Calculated properties

According to GGA-PBEsol, Ba2SrZr3O9 (Pmm2) has a crystallographic density Dx of 5.965 g/cc, an avg. NN distance rNN of 2.228 Å, an a of 4.165 Å, a b lattice parameter of 12.49 Å, a cell length c of 4.174 Å and an average distance from the Zr site to its 6 nearest neighbors of 2.085 Å. At the r²SCAN level, V2MoTiN4 (P-6m2) (on the lattice of V2MoCrN4) shows an avg. NN distance rNN of 2.058 Å and an average distance from the Ti site to its 6 nearest neighbors of 2.103 Å. According to HSE06, Y2PdMn3Ga4 (P-4m2, no. 115) has a calculated band gap Eg of 0.00 eV. At the PET-OMat-S (machine-learned potential) level, Ta4Co3Ir3Al6 (Fmm2, no. 42) (Fmm2 atomic arrangement with 50% mixed pairs) shows an E_form of -0.36 eV atom⁻¹. According to r²SCAN, Hf4WN4 (I4/m) (+3.6% biaxial strain in the (100) plane, other dimensions held) has a near-Fermi-level density of states (DOS, window half-width ≈ 0.2 eV) of 0.181 states/eV per atom and a half-trace of the in-plane stress tensor (compression negative) of 18.84 GPa. According to SCAN, Pb2HgO2Cl2 (C2/m, no. 12) (+2.4% (010) biaxial strain) has a strong optical absorption onset E_onset at 10 μm⁻¹ of 3.421 eV, a power reflection coefficient at 589 nm of 16.91 %, a 589 nm refractive index of 2.397, a 589 nm extinction coefficient of 0.000, a 193 nm refractive index of 2.126 and a 193 nm extinction coefficient of 1.362. At the EAM (force field) level, Co9AgCu2 (P-1, no. 2) shows a volume per atom of 11.8 Å³ per atom. At the r²SCAN level, Y2HfTiZn12 (P-6m2, no. 187) shows a near-Fermi-level density of states (DOS, window half-width ≈ 0.4 eV) of 0.437 states/eV per atom. At the LDA level, Ru2Al3 (I4/mmm, no. 139) (-1.5% (001) biaxial strain) shows a near-Fermi-level density of states (DOS, window half-width ≈ 0.2 eV) of 0.292 states/eV per atom. According to GGA-PBEsol, MnPdNi5 (Imm2, no. 44) has a total magnetic moment per atom of 0.98 μB per atom. Experimentally, unstrained CuGaTe2 (I-42d) has a band gap of 1.24 eV (at about 300 K). According to HSE06, chalcopyrite CuGaTe2 (+1.5% axial strain in the [100] direction) has a calculated band gap Eg of 1.29 eV. According to r2SCAN+D3(BJ), bromoform (CHBr3) (P63) (at 3 GPa) (remark: without LO-TO splitting) has a highest optical phonon frequency at Γ of 3172 cm⁻¹. At the MACE-MPA-0 (machine-learned potential) level, Al4BAs3Sb2 (Cm) shows a min. optical phonon freq. at Γ (imag. as negative) of 72.25 cm⁻¹. At the GGA-PBEsol level, CsRbK4I6 (C2/m, no. 12) shows a conduction-band effective mass of 0.32 m0. Experiment gives C27H22N2O (P-1) a volume of 9.21 Å³/atom (110 K, diffraction). At the PET-MAD-S 1.6+D3(BJ) (machine-learned potential) level, C27H22N2O (P-1, no. 2) shows a volume per atom of 9.0 Å³ per atom. At the LDA level, AmNTe (P4/nmm) shows a total magnetic moment per atom of 1.50 μB per atom. At the GGA-PBEsol level, Ru3RhCo6 (P3m1, no. 156) (+3% axial strain in the [1-100] direction) shows a mean transverse normal strain of -0.868 %. At the GGA-PBEsol level, Ta3W3Ti2 (Immm) (at 16 GPa) shows a volume per atom of 15.4 Å³ per atom. At the optB86b-vdW level, ScTiFe2 (P4/mmm, no. 123) shows a calculated band gap Eg of 0.00 eV. At the HSE06 level, C5FeS5 (C2/c, no. 15) (under an applied pressure of 2 GPa) shows a calculated band gap Eg of 2.41 eV. At the BEEF-vdW level, AgNaIn2Te4 (Fmm2) shows a volume per atom of 38.0 Å³ per atom. Experiment gives As (R-3m) a highest zone-centre phonon of 257 cm⁻¹ (A1g mode, crystalline As, Raman spectroscopy). At the LDA level, α-As (remark: without LO-TO splitting) shows a highest optical phonon frequency at Γ of 236 cm⁻¹. At the r²SCAN level, Ba2AgLiTe2F2 (P-4m2, no. 115) (applied [001]–[100] shear of +4.5%) shows a strong optical absorption onset E_onset at 10 μm⁻¹ of 3.226 eV, a power reflection coefficient at 589 nm of 18.88 %, a 589 nm refractive index of 2.537, a 589 nm extinction coefficient of 0.000, a 193 nm refractive index of 1.351 and a 193 nm extinction coefficient of 1.548. According to PET-MAD-S 1.6+D3(BJ) (machine-learned potential), C5P4 (R3c) has a min. optical phonon freq. at Γ (imag. as negative) of 34.38 cm⁻¹. According to r²SCAN, Tl3SeO4F (I4/mcm, no. 140) has a volume per atom of 18.7 Å³ per atom. According to r²SCAN, Ta7W (Cmmm) (-1% uniaxial strain along [100]) has an a of 6.513 Å, a b lattice parameter of 13.23 Å, a cell length c of 3.297 Å, a crystallographic density Dx of 16.96 g/cc, an avg. NN distance rNN of 2.825 Å and a shortest W nearest-neighbour distance of 2.804 Å. At the HSE06 level, Tm2O2Se (P-3m1, no. 164) shows a volume per atom of 16.7 Å³ per atom. At the PET-MAD-S 1.6 (machine-learned potential) level, PbCd4Se5 (I4/mmm, no. 139) shows a C44 of 25.34 GPa, a VRH Poisson's ratio of 0.284, a polycrystalline longitudinal elastic wave velocity vl of 3.684 km/s, a vt (polycrystal) of 2.024 km/s and an elastic Debye temperature θD of 231.8 K. According to MN15-L, NaAlSe2 (I-42d) has a conduction-band effective mass of 0.26 m0. According to GGA-PBEsol, SrCaCoMoO6 (P4/n) has a volume per atom of 11.6 Å³ per atom. At the EAM (force field) level, Fe2CoPt (I4/mmm, no. 139) (remark: without LO-TO splitting) shows a highest optical phonon frequency at Γ of 268 cm⁻¹. According to LDA, TaNb3AsP3 (Cm) (-4.5% biaxial strain in the (001) plane) has a near-Fermi-level density of states (DOS, window half-width ≈ 0.2 eV) of 0.140 states/eV per atom.